DFT results

* Sr2ZrHfO6 (space group P4/mmm), on the lattice of Ba2ZrHfO6: PBE (remark: without LO-TO splitting) top zone-centre optical mode 757 1/cm
* Al3Ga3NP5 (space group #25): GFN1-xTB (tight binding) (remark: without LO-TO splitting) top zone-centre optical mode 426 1/cm
* HgSr3 (space group #225), using the Sr3In cell parameters: PBE (remark: without LO-TO splitting) top zone-centre optical mode 110 1/cm
* lonsdaleite germanium: PBE (remark: without LO-TO splitting) top zone-centre optical mode 284 1/cm; vs experimental value: highest zone-centre phonon 299 cm⁻¹ (4-layer polytype, powder, Raman)